Computed values

Q: What does r2SCAN give for monoclinic ordered Ta0.4Nb0.6P in C2/m?
A: The cell volume per atom is 16.3 Å³/atom.

Task: estimate the r2SCAN result for orthorhombic KTlMnO2 in Ama2.
Answer: highest spin magnetic moment among all atomic sites 4.280 μ_B

Q: What does MACE-MPA-0 (machine-learned potential) give for cubic GdTiO3 in Pm-3m?
A: The bulk elastic modulus is 210 GPa.

Task: estimate the MACE-MPA-0 (machine-learned potential) result for orthorhombic Ru3Pd2Ge2Si3 in Cmmm (remark: without LO-TO splitting).
Answer: highest optical phonon frequency at Γ 270 cm^-1

Task: estimate the SevenNet-0 (machine-learned potential) result for rhombohedral LiGaSn2O6 in R3 (remark: without LO-TO splitting).
Answer: highest optical phonon frequency at Γ 620 cm^-1

Q: What does PBE+rVV10L give for rhombohedral MoSTe in R3m (biaxial ε_∥ = +3%, (0001) plane)?
A: The cell volume per atom is 22.2 Å³/atom.

Measurements on Si3N4 (Fd-3m) find a formation enthalpy of -776 kJ/mol (powder, oxide melt drop solution calorimetry).
Task: estimate the r2SCAN+D4 result for gamma-Si3N4 in Fd-3m.
Answer: formation enthalpy -1.21 eV per atom

Task: estimate the r2SCAN result for cubic RuSi2 in Fm-3m (same cell size and shape as NiSi2).
Answer: DOS within ~0.2 eV of E_F 0.582 states/eV per atom and mean magnitude of the group velocity on the Fermi surface 6.623 10⁵ m/s